First-principles data

We ran r2SCAN+rVV10 on CsCo₃InSn₄ [P6/mmm, #191] (remark: the magnetic order is undecided) and found that its magnetic moment per atom is 0.41 μB/atom.

When RbHf4N5 [R-3m] is calculated with GGA-PBEsol, the formation energy from the elements is -1.60 eV atom⁻¹.

We ran r²SCAN on the (010) surface of Mg₁₆Sb₈N₂₃Cl [P1, #1] and found that its specific surface energy is 1.03 J/m².

We ran r²SCAN on Rb₂Hf₂O₅ [C2/m, #12] and found that its B0 is 62 GPa.

When the (100) surface of ZnBeSe₂ [Pmc2₁, #26] is calculated with r²SCAN, the specific surface energy is 0.38 J/m².

When Y₇In₃N₂ [Cmmm, #65] is calculated with r²SCAN, the elongation of the Wulff shape is 1.09, the Wulff shape flatness is 1.6, the percentage of total facet area from the dominant form in the equilibrium morphology is 43 %, the mean surface energy of the equilibrium morphology is 0.98 J/m², the energy of formation for a particle 5 nanometres in size is -0.847 eV atom⁻¹ and the equilibrium crystal shape (ECS) sphericity Ψ is 0.85.

We ran r2SCAN+rVV10 on Nb₃S₄ [P6₃/m, #176] and found that its magnetic moment per atom is 0.00 μB/atom.

When HfV₂N₃ [P2/c, #13] is calculated with r²SCAN, the mass density is 8.84 g/cm³, the E_hull (compound itself excluded from the hull) is 80 meV/atom and the cohesive energy Ec is 6.47 eV atom⁻¹.

When CsLaSi2Te2O12 [P-3] is calculated with GGA-PBEsol, the formation energy from the elements is -2.10 eV atom⁻¹.

We ran r²SCAN on Li2Zr3N4 [P63mc] and found that its B0 is 136 GPa.

We ran r²SCAN on tetrataenite (FeNi) and found that its magnetic moment per atom is 1.76 μB/atom. Experiment gives Fe0.5Ni0.5 (alloy, Fm-3m) a saturation moment per atom of 1.69 μB (experimental value quoted from Swartzendruber et al.).

When ordered LiBaSr₀.₅Ca₀.₅SiN₃ [C2/c, #15] is calculated with r²SCAN, the formation energy from the elements is -1.10 eV atom⁻¹.

When Cs₄CaH₄S [I4/m, #87] is calculated with r2SCAN+rVV10, the B0 is 14 GPa.

We ran r²SCAN on LiMgRuIrSi₂ [P222₁, #17] and found that its cell volume per atom is 16.5 Å3/atom.

We ran r2SCAN+U on Ca₇Mn₈Si₁₇O₄₈ [P1, #1] and found that its rigidity modulus is 53 GPa and its Young's modulus E is 135 GPa.

We ran G0W0 from r2SCAN on AcP [Fm-3m, #225] (start: r²SCAN) and found that its min. Eg^dir (G0W0, r2SCAN start) is 0.76 eV and its energy difference between the lowest direct and fundamental quasiparticle gaps (G₀W₀, r²SCAN starting point) is 0.15 eV.

When Cd₃₀SnSe₂₁S₁₁ [Cm, #8] is calculated with r2SCAN+rVV10, the B0 is 50 GPa.

When BaCu₉Al₄ [I4/mcm, #140] is calculated with r²SCAN, the B0 is 104 GPa.

We ran r2SCAN+rVV10 on CsLa₃Al₂Si₂Te₂ [R-3m, #166] and found that its formation energy from the elements is -1.06 eV atom⁻¹.

We ran HSE on Cs₃Li₂SiSe₂ [P-42m, #111] and found that its calculated energy band gap is 2.10 eV.

When Rb₃Zr₂I₇ [Amm2, #38] is calculated with r2SCAN+rVV10, the mass density is 4.32 g/cm³, the E_hull (compound itself excluded from the hull) is 99 meV/atom and the cohesive energy Ec is 3.33 eV atom⁻¹.

We ran RPBE on the (101) surface of Mg₁₄BeAl [P4/mmm, #123] and found that its RPBE adsorption energy of Cl is -1.71 eV, its RPBE-calculated adsorption energy E_ads for OH is -1.56 eV and its ΔE_Cl* − ΔE_OH* from RPBE is -0.15 eV.

When NaCaPO4 [Pnma] is calculated with PBEsol ΔSCF, scaled to measurement, the estimated position of the lowest-energy 4f–5d absorption of trivalent cerium is 3.78 eV.

We ran r²SCAN on ZnBeSiO4 [I-4] and found that its hole self-trapping energy is 0.87 eV and its self-trapped hole (STH) level above Ev is 2.31 eV.

We ran r²SCAN on the (110) surface of ThTc₄Ge₂ [Pnnm, #58] and found that its adsorption energy of intact N₂ (r²SCAN) is -0.69 eV.

We ran r²SCAN on Pt₃Ga₂GeSi₃ [Imm2, #44] and found that its formation energy from the elements is -0.49 eV atom⁻¹.

When ordered In₀.₅Ga₀.₂₅Al₀.₂₅As [I-4, #82] is calculated with an optimally tuned hybrid (PBE-based), the optimally tuned αSR is 26.3 % and the second central moment of the Wannier function used in the tuning procedure is 3.81 Å².

When Sn4TeS3 [Pm] is calculated with r2SCAN+rVV10, the cell volume per atom is 26.8 Å3/atom.

We ran r2SCAN+rVV10 on the (100) surface of HgAl2SiAs4 [I-4] and found that its ionization potential (IP) is 5.32 eV.

When KAgMgSnO₄ [P2₁/c, #14] is calculated with HSE, the calculated energy band gap is 2.87 eV.

We ran r²SCAN on a neutral germanium vacancy (V_Ge) in Hf₂GeN [P6₃/mmc, #194] (Ge-rich conditions) and found that its E_form is 1.73 eV.

We ran r2SCAN0 on AgBiF4 [P4/mmm] and found that its calculated direct gap Eg^dir is 5.05 eV, its mass density is 7.23 g/cm³ and its E_hull (compound itself excluded from the hull) is 16 meV/atom.